Simulation summary

1. erbium thallium telluride (ErTlTe2) (R-3m): PW91 calculated energy gap 0.00 eV
2. intermetallic NbPtNi (Imm2): PBEsol calculated energy gap 0.00 eV
3. ZnBaAsF (P4/nmm), keeping the BaCdAsF lattice: WC calculated energy gap 0.00 eV
4. ordered W0.5Mo0.5SSe (Pm), -1.5% (001) biaxial strain: GW (G0W0@PBE) (remark: doubtful) calculated energy gap 1.15 eV; vs measured: W0.5Mo0.5SSe (alloy, P63/mmc): optical gap 1.74 eV (nanostructure, UV-Vis absorbance)